Simulation summary

DFT (PBE) predicts that Co2NiSi6 [P-3m1] has a lattice parameter a of 3.791 angstrom and a c of 9.350 angstrom.
DFT (LDA) predicts that a Br_S center in Au3TaS2Te2 [Cmm2] (biaxially strained by -0.8% in the ordered crystal's own (010) plane, 1 out of 8) has a lattice parameter a of 8.106 angstrom, a unit cell dimension b of 8.800 angstrom, a c of 5.881 angstrom, a mean distance between the dopant and its 4 nearest neighbours of 2.766 angstrom and a relative change in mean atomic volume of 0.541 %.
PBE+D3(BJ) predicts that In substituting for Mg in CdI2-type MgBr2 [P-3m1] (under -0.5% of biaxial strain in the (0001) plane, 25% In) has a lattice parameter a of 3.795 angstrom, a c of 6.437 angstrom, a mean distance between the dopant and its 6 nearest neighbours of 2.836 angstrom and a relative change in mean atomic volume of 2.328 %.
DFT (PBEsol) gives rutile-type VF2 (at a (001) biaxial strain of +0.5%) a lattice parameter a of 4.756 angstrom and a c of 3.234 angstrom. In experiments on unstrained VF2 (rutile, P42/mnm), a = 4.8, c = 3.24 Å (X-ray diffraction).
DFT (r2SCAN) predicts that Ti6CN5 [P-1] has a lattice parameter a of 3.001 angstrom, a unit cell dimension b of 5.207 angstrom and a c of 7.947 angstrom.
DFT (PBEsol) predicts that an O_N center (site 1 of 4) in α-Ge3N4 (sublattice concentration 1/16) has a lattice parameter a of 8.282 angstrom, a c of 5.996 angstrom, a mean distance between the dopant and its 3 nearest neighbours of 1.930 angstrom and a relative change in mean atomic volume of 1.898 %.
DFT (PBE) predicts that Ga3Ge2 [R-3m] has a lattice parameter a of 3.009 angstrom and a c of 36.63 angstrom.
DFT (LDA) gives rock-salt TiN [Fm-3m] a lattice parameter a of 4.176 angstrom. In experiments on it, a = 4.23 Å.
DFT (PBEsol) predicts that Heusler Ni2MnSi has a lattice parameter a of 5.620 angstrom.
PBE+D3(BJ) gives Ge substituting for Bi in BiSbS2I2 [Pmc21] (1 in 4) a lattice parameter a of 4.049 angstrom, a unit cell dimension b of 10.17 angstrom, a c of 8.446 angstrom, a mean distance between the dopant and its 3 nearest neighbours of 2.416 angstrom and a relative change in mean atomic volume of -1.223 %.
DFT (PBEsol) predicts that CuP2 [P21/c] has a lattice parameter a of 5.740 angstrom, a unit cell dimension b of 4.763 angstrom and a c of 7.426 angstrom. As measured, it has a = 5.8, b = 4.806, c = 7.526 Å (X-ray diffraction, on the paper's own axes).
DFT (PBE) predicts that Cl substituting for Br in PbFCl-type GdOBr [P4/nmm] (1 in 8) has a lattice parameter a of 3.893 angstrom, a c of 9.141 angstrom, a mean distance between the dopant and its 18 nearest neighbours of 3.799 angstrom and a relative change in mean atomic volume of -0.313 %.
DFT (r2SCAN) predicts that In2Al3As5 [Cm] has a lattice parameter a of 7.157 angstrom, a unit cell dimension b of 4.132 angstrom and a c of 17.09 angstrom.
DFT (PBE) predicts that ZrTi2H3 [Pm] has a lattice parameter a of 4.288 angstrom, a unit cell dimension b of 4.742 angstrom and a c of 6.859 angstrom.
DFT (PBE) predicts that a Sn_Sb center in InGaAsSb [P3m1] (dopant: Sn, 25%) has a lattice parameter a of 4.323 angstrom, a c of 7.370 angstrom, a mean distance between the dopant and its 4 nearest neighbours of 2.748 angstrom and a relative change in mean atomic volume of -0.726 %.
DFT (PBEsol) gives Cd substituting for Cu (site 1 of 5) in Cu7Zn [P2/m] (1 in 28) a lattice parameter a of 4.409 angstrom, a unit cell dimension b of 2.579 angstrom, a c of 8.467 angstrom, a mean distance between the dopant and its 12 nearest neighbours of 2.633 angstrom and a relative change in mean atomic volume of 2.337 %.
DFT (PBEsol) predicts that HfZrCN [R-3m] has a lattice parameter a of 3.241 angstrom and a c of 31.77 angstrom.
DFT (PBE) predicts that Ni3Ga2Sn2 [C2/m] has a lattice parameter a of 12.12 angstrom, a unit cell dimension b of 3.947 angstrom, a c of 5.184 angstrom, a calculated density of 7.861 g cm⁻³, an average nearest-neighbor distance of 2.476 angstrom and a conventional-cell β of 109.6 degrees.
DFT (PBEsol) gives Mg2ZrO4 [Imma] a lattice parameter a of 6.047 angstrom, a unit cell dimension b of 6.306 angstrom and a c of 8.653 angstrom.
DFT (PBEsol) gives MgCdTe2 [P3m1] a lattice parameter a of 4.565 angstrom, a c of 7.449 angstrom, a calculated density of 4.841 g cm⁻³, an average nearest-neighbor distance of 2.791 angstrom and a shortest interatomic distance of 2.783 angstrom.
PBE+D3(BJ) gives WTe2 [Pmn21] a lattice parameter a of 3.484 angstrom, a unit cell dimension b of 6.262 angstrom and a c of 13.64 angstrom. Experiment gives WTe2 (Pmn21) a = 6.282, c = 14.07 Å (Td orthorhombic, 300 K, powder XRD, on the paper's own axes).
rev-vdW-DF2 predicts that TiZrTe4 [P2/m] has a lattice parameter a of 6.577 angstrom, a unit cell dimension b of 3.838 angstrom, a c of 6.689 angstrom, a calculated density of 6.387 g cm⁻³, an average nearest-neighbor distance of 2.810 angstrom and a conventional-cell β of 90.18 degrees. In the lab, it shows c = 6.55 Å (X-ray diffraction, on the paper's own axes).
DFT (PBEsol) gives cobalt blue (CoAl2O4) a lattice parameter a of 8.111 angstrom. Measurements on it find a = 8.103 Å (spinel, polycrystal).
r²SCAN+D3(BJ) predicts that a S_Se center (site 2 of 4) in WHf3Se8 [Pmm2] (sublattice concentration 1/16) has a lattice parameter a of 3.538 angstrom, a unit cell dimension b of 12.96 angstrom, a c of 6.201 angstrom, a mean distance between the dopant and its 3 nearest neighbours of 2.537 angstrom and a relative change in mean atomic volume of -0.604 %.